Computed values

NbSiAs in P4/nmm, (110)-plane biaxial strain: -2%
functional: GGA-PBEsol
average volume per atom: 15.3 Å³/atom
lab value: unstrained NbSiAs (P4/nmm): volume = 16.04 Å³/atom (diffraction)